Calculations on hexagonal SrPtAs in P63/mmc (-3.6% strain applied along the [1-100] axis) with r2SCAN meta-GGA yield a mean atomic volume of 23.5 Å3/atom.
Calculations on a two-dimensional structure of Mo2SSe3 (ε_biax = -1.5% in plane) with DFT (PBEsol) (remark: doubtful) yield an effective mass of electrons of 0.91 m_e.
Calculations on Ti2CSn MAX phase in P63/mmc with WC (remark: without LO-TO splitting) yield a highest Γ-point phonon frequency of 626 cm^-1.
Calculations on monoclinic InGa3Se4 in Cm (+0.75% strain applied along the [100] axis) with HSE06@PBE yield a computed direct band gap of 1.282 eV.
Calculations on wurtzite GaN in P63mc (at 16 GPa) with DFT-LDA yield a mean atomic volume of 10.5 Å3/atom. In the lab, GaN (P63mc) at ambient pressure shows a volume of 11.52 Å³/atom (diffraction).
Calculations on MgScTe2I in I-4m2 with PET-MAD-S 1.6 (machine-learned potential) yield a lowest optical phonon frequency at Γ (imaginary shown as negative) of -78.78 cm^-1.
With PET-OMat-S (machine-learned potential), we obtain for In2AlP3 in I-4m2 a Hill-averaged shear modulus GH of 36.14 GPa, a polycrystalline Young's modulus (Hill) of 91.69 GPa, an elastic stiffness coefficient c11 of 122.3 GPa, an elastic stiffness coefficient c12 of 27.19 GPa, an elastic stiffness coefficient c13 of 49.93 GPa and an elastic stiffness coefficient c33 of 95.90 GPa.
Calculations on β-quartz silicon dioxide with DFT (PBEsol) yield a mean atomic volume of 13.8 Å3/atom. In experiments on it, the volume is 13.23 Å³/atom (diffraction).
Calculations on trigonal TiOS in P3m1 with vdW-DF yield a computed bandgap energy of 0.67 eV.
Calculations on Li3Fe3PtO8 in R-3m with r2SCAN meta-GGA (remark: not the ground state) yield a net magnetization of 1.00 Bohr magnetons per atom.
Calculations on tetragonal SrSnSi2 in P4/mmm (pressurized to 0.5 GPa) with DFT (PBE) yield a mean atomic volume of 22.8 Å3/atom.
With DFT (PBEsol), we obtain for monoclinic Al3GaO6 in Cm (under biaxial strain of -4.5% in the (010) plane, other dimensions fixed) (remark: without LO-TO splitting) a highest Γ-point phonon frequency of 899 cm^-1.